Compound; Space group; System; Functional; Remark; top zone-centre optical mode [cm-1]; lab value
GaAlPN; Pmm2, No. 25; -; PET-OMat-S (machine-learned potential); without LO-TO splitting; 544; -
FeCoNi; P3m1, No. 156; -; PET-OMat-S (machine-learned potential); without LO-TO splitting; 269; -
Na2InGa; F-43m; -; PBE; "doubtful; without LO-TO splitting"; 224; -
zincblende CuCl; -; +1.5% equibiaxial strain in (110); GFN1-xTB (tight binding); without LO-TO splitting; 216; unstrained CuCl (F-43m): highest zone-centre phonon = 166 cm⁻¹ (4.2 K, inelastic neutron scattering)